Compound	Symmetry	Method	Result	lab value
KPrTe4	P4/nbm	DFT (PBE)	volume 37 Å³ per atom	volume = 34.89 Å³/atom (diffraction)
Mn3Ni4Sn	I4/mmm	DFT (r2SCAN)	largest site-resolved magnetic moment 3.89 Bohr magnetons; saturation magnetization 1.61 T; absolute DOS spin polarization at EF 30 %; energetic preference for ferromagnetism over the lowest-lying alternative ordering 25 meV per magnetic atom	-
Ra3Dy4O9	P3	DFT (r2SCAN)	ΔHf -3.4 eV atom⁻¹	-
TiFe3Co8Al4	Pm-3m	DFT (r2SCAN)	largest site-resolved magnetic moment 2.96 Bohr magnetons; saturation magnetization 1.01 T; absolute DOS spin polarization at EF 99 %; energetic preference for ferromagnetism over the lowest-lying alternative ordering 137 meV per magnetic atom	-
IrF6	R-3	DFT (r2SCAN)	magnetization M 0.0 μB per atom	-
CoNi3	P63/mmc	DFT (PBE)	density ρ 8.92 g/cm³; ΔE vs. competing phases 25 meV atom⁻¹; cohesive energy per atom 4.81 eV atom⁻¹; total DOS at the Fermi energy 1.75 per eV per atom	-
MnO2	I41/amd	r2SCAN+U	largest site-resolved magnetic moment 2.54 Bohr magnetons; saturation magnetization 0.00 T; energetic preference for ferromagnetism over the lowest-lying alternative ordering -26.6 meV per magnetic atom	MnO2 (P42/mnm): ordered moment = 2.34 μB (for Mn)
LaRh2P2	P4/nmm	DFT (r2SCAN)	magnetization M 0.0 μB per atom	-
NiW2Cl8	C2/m	r2SCAN+U+rVV10	largest site-resolved magnetic moment 1.86 Bohr magnetons; saturation magnetization 0.00 T	-
Fe2O2(CO3)	Cc	DFT (PBE)	volume 12 Å³ per atom	-
Ca15Sc2P3	R-3m	DFT (r2SCAN)	ΔHf -0.5 eV atom⁻¹	-
Na2SbAsSe4	P1	DFT (r2SCAN)	volume 28 Å³ per atom	-